TaWTi2Si4 in Pmm2 by r²SCAN => lattice constant a 3.022 Å, cell parameter along the b axis 8.057 Å, lattice constant c 4.943 Å, D_calc 7.905 g/cm³, average nearest-neighbour interatomic distance 2.612 Å
MoV2O8 in Cmm2, #35, +2% uniaxial deformation along [100] by r²SCAN => lattice constant a 3.714 Å, cell parameter along the b axis 19.02 Å, lattice constant c 4.102 Å, D_calc 3.733 g/cm³, average nearest-neighbour interatomic distance 1.727 Å, shortest Mo nearest-neighbour distance 1.695 Å [observed: MoV2O8 (Cmm2): a = 3.62, b = 19.4, c = 4.13 Å (diffraction, on the paper's own axes)]
CuNiRuNb in P-1, #2 by r²SCAN => lattice constant a 3.516 Å, cell parameter along the b axis 3.769 Å, lattice constant c 3.986 Å, D_calc 9.944 g/cm³, average nearest-neighbour interatomic distance 2.577 Å, mean interatomic distance between niobium and its 12 nearest neighbouring atoms 2.659 Å
half-Heusler FeTaSb in F-43m, #216, (111) in-plane biaxial strain of +1.6% by r²SCAN => lattice constant a 5.953 Å, D_calc 11.29 g/cm³, average nearest-neighbour interatomic distance 2.529 Å, shortest Fe nearest-neighbour distance 2.518 Å, maximum first-shell bond length around iron 2.598 Å, lattice strain perpendicular to the (111) planes -1.365 % [observed: unstrained FeTaSb (cubic half-Heusler, F-43m): a = 5.938 Å (ceramic, powder XRD)]
MgGeAs2 in I-42d, #122 by HSE06 => lattice constant a 5.967 Å, lattice constant c 11.11 Å, D_calc 4.144 g/cm³, average nearest-neighbour interatomic distance 2.483 Å, mean interatomic distance between magnesium and its 4 nearest neighbouring atoms 2.620 Å
ZrTiGe2O8 in Immm, at 2.5 GPa by HSE06 => lattice constant a 5.929 Å, cell parameter along the b axis 6.401 Å, lattice constant c 6.529 Å, D_calc 5.526 g/cm³, average nearest-neighbour interatomic distance 1.914 Å, shortest O nearest-neighbour distance 1.892 Å
Zn2Pb3SeSTe3 in Cm, #8 by HSE06 => lattice constant a 17.19 Å, cell parameter along the b axis 4.191 Å, lattice constant c 11.31 Å, D_calc 6.352 g/cm³, average nearest-neighbour interatomic distance 2.673 Å, conventional-cell β 126.9 °
Sr2BaS3 in Immm, #71 by r²SCAN => lattice constant a 4.355 Å, cell parameter along the b axis 6.194 Å, lattice constant c 13.11 Å, D_calc 3.838 g/cm³, average nearest-neighbour interatomic distance 3.035 Å
CdAsP in I2_12_12_1, #24 by r²SCAN => lattice constant a 4.597 Å, cell parameter along the b axis 7.626 Å, lattice constant c 8.169 Å, D_calc 5.064 g/cm³, average nearest-neighbour interatomic distance 2.426 Å
TiSiC2 in P3m1, at 3 GPa by r²SCAN => lattice constant a 3.224 Å, lattice constant c 5.102 Å, D_calc 3.614 g/cm³, average nearest-neighbour interatomic distance 1.907 Å, shortest C nearest-neighbour distance 1.867 Å, maximum first-shell bond length around carbon 2.104 Å
Au2Ga2Te3Se in C2, -3.6% biaxial strain in the (001) plane by r²SCAN => lattice constant a 12.96 Å, cell parameter along the b axis 5.971 Å, lattice constant c 6.382 Å, D_calc 7.466 g/cm³, average nearest-neighbour interatomic distance 2.547 Å, shortest Te nearest-neighbour distance 2.601 Å
FeNi2ZnN in P4/mmm by r²SCAN => lattice constant a 3.787 Å, D_calc 7.874 g/cm³, average nearest-neighbour interatomic distance 2.031 Å
AlGa2P2As in I-4m2, #119, under an applied pressure of 4 GPa by r²SCAN => lattice constant a 3.858 Å, lattice constant c 16.31 Å, D_calc 4.150 g/cm³, average nearest-neighbour interatomic distance 2.351 Å, shortest As nearest-neighbour distance 2.396 Å, maximum first-shell bond length around arsenic 2.396 Å
tetragonal ZrH2 by r²SCAN => lattice constant a 3.524 Å, lattice constant c 4.420 Å, D_calc 5.641 g/cm³, average nearest-neighbour interatomic distance 2.080 Å, mean interatomic distance between zirconium and its 8 nearest neighbouring atoms 2.080 Å [observed: a = 3.495, c = 4.463 Å (diffraction), density = 5.6 g/cm³ (298 K)]
Al5In2As4P3 in R3m, #160 by r²SCAN => lattice constant a 4.036 Å, lattice constant c 69.41 Å, D_calc 3.853 g/cm³, average nearest-neighbour interatomic distance 2.447 Å, shortest In nearest-neighbour distance 2.512 Å, maximum first-shell bond length around indium 2.563 Å
TaNa7O6 in R3, #146 by r²SCAN => lattice constant a 6.393 Å, lattice constant c 15.33 Å, D_calc 4.020 g/cm³, average nearest-neighbour interatomic distance 2.148 Å
ordered Ba0.5Sr0.5ScSe3 in Cm, #8 by r²SCAN => lattice constant a 14.45 Å, cell parameter along the b axis 5.446 Å, lattice constant c 7.818 Å, D_calc 4.410 g/cm³, average nearest-neighbour interatomic distance 2.658 Å, conventional-cell β 105.1 °
GaRu3NbTi in Amm2, #38, -1.5% uniaxial deformation along [001] by r²SCAN => lattice constant a 3.129 Å, cell parameter along the b axis 4.338 Å, lattice constant c 12.80 Å, D_calc 9.820 g/cm³, average nearest-neighbour interatomic distance 2.621 Å, shortest Nb nearest-neighbour distance 2.618 Å
GaBNAs in P-6m2, #187, under an applied pressure of 0.5 GPa by HSE06+D3 => lattice constant a 3.264 Å, D_calc 4.333 g/cm³, average nearest-neighbour interatomic distance 1.885 Å, shortest As nearest-neighbour distance 1.885 Å, maximum first-shell bond length around arsenic 1.885 Å, (V − V_0)/V_0 -2.809 %
OsLaNaH6 in F-43m, #216 by r²SCAN => lattice constant a 7.328 Å, D_calc 6.047 g/cm³, average nearest-neighbour interatomic distance 1.910 Å
SrMg2SbBi in P3m1, #156 by r²SCAN => lattice constant a 4.766 Å, lattice constant c 7.930 Å, D_calc 4.971 g/cm³, average nearest-neighbour interatomic distance 3.003 Å
RuTi3 in Immm, #71, (001) in-plane biaxial strain of -2% by r²SCAN => lattice constant a 3.037 Å, cell parameter along the b axis 4.395 Å, lattice constant c 9.158 Å, D_calc 6.648 g/cm³, average nearest-neighbour interatomic distance 2.609 Å, shortest Ti nearest-neighbour distance 2.589 Å
ZrS3 in P21/m, +2.25% uniaxial strain along [100] by r2SCAN+D3(BJ) => lattice constant a 5.250 Å, cell parameter along the b axis 3.623 Å, lattice constant c 8.947 Å, D_calc 3.688 g/cm³, average nearest-neighbour interatomic distance 2.329 Å, shortest Zr nearest-neighbour distance 2.598 Å [observed: ZrS3 (P21/m): a = 5.124, b = 3.624, c = 8.98 Å (diffraction, on the paper's own axes); unstrained ZrS3 (P21/m): density = 3.82 g/cm³]
HgRbCsTe in I-4m2, #119 by r²SCAN => lattice constant a 6.239 Å, lattice constant c 8.825 Å, D_calc 5.284 g/cm³, average nearest-neighbour interatomic distance 3.821 Å, mean interatomic distance between mercury and its 8 nearest neighbouring atoms 3.821 Å
Co8N in Fm-3m, #225 by r²SCAN => lattice constant a 7.173 Å, D_calc 8.736 g/cm³, average nearest-neighbour interatomic distance 2.025 Å, shortest Co nearest-neighbour distance 1.878 Å, maximum first-shell bond length around cobalt 2.538 Å
Al5Ga2As2Sb5 in R3m, #160, +2.4% uniaxial deformation along [0001] by HSE06 => lattice constant a 4.240 Å, lattice constant c 74.89 Å, D_calc 4.413 g/cm³, average nearest-neighbour interatomic distance 2.589 Å, shortest Ga nearest-neighbour distance 2.504 Å, maximum first-shell bond length around gallium 2.685 Å
ordered Cs1.5Na0.5Mo0.5W0.5O4 in P3m1, #156, (0001) in-plane biaxial strain of +1% by r²SCAN => lattice constant a 6.413 Å, lattice constant c 8.227 Å, D_calc 4.701 g/cm³, average nearest-neighbour interatomic distance 2.095 Å, shortest Mo nearest-neighbour distance 1.754 Å, maximum first-shell bond length around molybdenum 1.780 Å
kesterite-type SnZnCu2S4, +1% uniaxial deformation along [001] by HSE06 => lattice constant a 5.432 Å, lattice constant c 10.98 Å, D_calc 4.502 g/cm³, average nearest-neighbour interatomic distance 2.347 Å, shortest Cu nearest-neighbour distance 2.333 Å, maximum first-shell bond length around copper 2.338 Å [observed: unstrained SnZnCu2S4 (tetragonal, I-4): a = 5.427 Å, density = 4.49 g/cm³ (directly measured density)]
ordered In0.5Ga0.5As0.25P0.5Sb0.25 in P2, #3, under an applied pressure of 0.5 GPa by r²SCAN => lattice constant a 5.861 Å, cell parameter along the b axis 5.917 Å, lattice constant c 5.874 Å, D_calc 5.116 g/cm³, average nearest-neighbour interatomic distance 2.485 Å, shortest As nearest-neighbour distance 2.494 Å
InAgC4N4 in P-43m, #215 by r²SCAN => lattice constant a 6.402 Å, D_calc 2.068 g/cm³, average nearest-neighbour interatomic distance 1.362 Å, shortest Ag nearest-neighbour distance 2.239 Å, maximum first-shell bond length around silver 2.239 Å
ordered PdIn0.5Al0.5 in Fm-3m, #225 by r²SCAN => lattice constant a 6.336 Å, D_calc 9.260 g/cm³, average nearest-neighbour interatomic distance 2.744 Å
Bi2Pd in C2/m by r²SCAN => lattice constant a 4.794 Å, cell parameter along the b axis 4.804 Å, lattice constant c 6.953 Å, D_calc 11.54 g/cm³, average nearest-neighbour interatomic distance 2.961 Å, mean interatomic distance between palladium and its 8 nearest neighbouring atoms 2.970 Å [observed: Bi2Pd (α, C2/m): density = 11.65 g/cm³ (X-ray density)]